DFT-PBEsol predicts that AlZr3 in P-6m2 (same cell size and shape as MgZr3) has a density of states within about 0.2 eV of the Fermi level of 1.340 states/eV per atom, a mean Fermi velocity of 2.410 10⁵ m/s, a Drude plasma energy (mean over directions) of 3.704 eV, a Drude plasma energy (in the basal plane) of 3.697 eV, a Drude plasma energy (along c) of 3.719 eV and a resistivity times mean free path, ρλ (mean over directions) of 11.33 10⁻¹⁶ Ω m².
DFT-HSE06 gives LiNbO3-type GeO3Zn a theoretical band gap of 3.68 eV.
PET-OMAD-S (machine-learned potential) gives chalcopyrite GeSb2Zn in I-42d (-1.5% equibiaxial strain in (001)) a volume of 27.7 Å³ per atom.
SevenNet-l3i5 (machine-learned potential) gives BeCuP in P63mc a formation energy of -0.12 eV per atom.
DFT-PBEsol gives Hg3S3SeZn in P3m1 an elastic constant C44 of 14.84 GPa, a Poisson's ratio (Hill average) of 0.370, a longitudinal speed of sound in a polycrystal of 3.389 km/s, a transverse speed of sound in a polycrystal of 1.538 km/s and an elastic Debye temperature of 177.5 K.
AM05 gives FSeY in P4/nmm a theoretical smallest direct gap of 1.568 eV.
DFT-r2SCAN predicts that CoIrNi2Si6W2 in Fmm2 has a volume of 14.3 Å³ per atom.
SevenNet-0 (machine-learned potential) predicts that Be4O3S in Amm2 (-2% equibiaxial strain in (001)) has an energy relative to the unstrained cell of 8.050 meV/atom and a mean in-plane stress, positive in tension of -7.531 GPa.
DFT-r2SCAN gives Cd2P3SbSn2 in C2 (+4.5% equibiaxial strain in (010)) a lowest optical phonon at the zone centre (negative if imaginary) of 52.46 cm⁻¹.
DFT-r2SCAN predicts that Ba4BiO10P3 in P1 has a shear modulus (Hill average) of 21.69 GPa, a Young's modulus (Hill average) of 57.35 GPa, a Poisson's ratio (Hill average) of 0.322, a longitudinal speed of sound in a polycrystal of 3.956 km/s, a transverse speed of sound in a polycrystal of 2.028 km/s and an elastic Debye temperature of 259.6 K.
DFT-r2SCAN gives KInC2O6 in R-3 a volume of 13.2 Å³ per atom.
DFT-PBEsol gives CMgN2 in R-3m a static dielectric constant of 8.5.
DFT (LDA) gives BaMg2S2Se in Immm (ε_[001] = -1.5%, uniaxial) an energy relative to the unstrained cell of 1.629 meV/atom and a uniaxial stress, positive in tension of -1.437 GPa.
MS1 gives O2Ti in Pmmn a volume of 11.9 Å³ per atom. In experiments on O2Ti (P42/mnm), the volume is 10.40 Å³/atom (diffraction).
r2SCAN50 gives PSi in P-3m1 (+0.5% equibiaxial strain in (0001)) a theoretical smallest direct gap of 4.846 eV. In experiments on unstrained PSi (Cmc21), the band gap is 1.71 eV.
DFT-PBEsol gives Ag2Cu in P63/mmc a volume of 15.0 Å³ per atom.
PET-MAD-S 1.6 (machine-learned potential) gives AsGaInSb in P3m1 (remark: without LO-TO splitting) a highest zone-center phonon of 261 cm⁻¹.
DFT-r2SCAN gives Au2GaInO4 in Pmma a lowest optical phonon at the zone centre (negative if imaginary) of 38.83 cm⁻¹, a mean lattice thermal conductivity at 300 K of 12.35 W/(m K) and a mean lattice thermal conductivity at 300 K with a single isotope of each element of 12.37 W/(m K).
r2SCAN+D3(BJ) gives In2Ga2Se3Te in Cm (+2% biaxial strain in the (100) plane, other dimensions held) a mean distance to the nearest neighbour of 2.557 Å, a shortest distance from Ga to its first shell of neighbours of 2.473 Å and a longest distance from Ga to its first shell of neighbours of 2.672 Å.
DFT-PBEsol gives NbS4Sc in P2/c a formation energy of -1.23 eV per atom.
BLYP predicts that orthorhombic CuO2Sr (shear strain of +2.4% between the [010] and [001] directions) has a density of states within about 0.2 eV of the Fermi level of 0.173 states/eV per atom.
PET-OMAD-S+D3(BJ) (machine-learned potential) gives NaPt2S3 in R-3m an elastic constant C44 of 14.60 GPa, a Poisson's ratio (Hill average) of 0.300, a longitudinal speed of sound in a polycrystal of 3.309 km/s, a transverse speed of sound in a polycrystal of 1.769 km/s and an elastic Debye temperature of 221.5 K.
DFT-PBEsol predicts that Ca6K2La3Sr in I4mm has a volume of 44.1 Å³ per atom.
DFT-PBEsol predicts that InRh2Zn in P4/mmm has a volume of 14.6 Å³ per atom.
DFT-r2SCAN gives LaNi3Cu2 in Cmmm a lattice constant a of 5.008 Å, a lattice constant b of 8.594 Å, a lattice constant c of 4.021 Å, a density of 8.482 g/cm³ and a mean distance to the nearest neighbour of 2.516 Å.
PET-MAD-S 1.6 (machine-learned potential) predicts that Zn2SnTe2Se2 in P2 (at 4 GPa) (remark: without LO-TO splitting) has a highest zone-center phonon of 233 cm⁻¹.
PET-MAD-S 1.6 (machine-learned potential) predicts that GeMo2Si7W2 in I4mm has a formation energy of -0.33 eV per atom.
DFT (LDA) gives CsO3RbSn2 in C2 a theoretical smallest direct gap of 1.381 eV.
optB88-vdW predicts that C4GeSi4Ta in Cm has a density of states within about 0.2 eV of the Fermi level of 0.282 states/eV per atom.
DFT-PBEsol gives AlHfIrRu in F-43m a shear modulus (Hill average) of 124.9 GPa, a Young's modulus (Hill average) of 318.2 GPa, an elastic constant C11 of 405.9 GPa, an elastic constant C12 of 148.6 GPa, an elastic constant C44 of 122.5 GPa and a Poisson's ratio (Hill average) of 0.274.
WC gives pyrite-type PtSb2 in Pa-3 a density of states within about 0.4 eV of the Fermi level of 0.198 states/eV per atom.
MACE-MPA-0 (machine-learned potential) predicts that Ba3CaAu in Pm-3m has a volume of 54.5 Å³ per atom.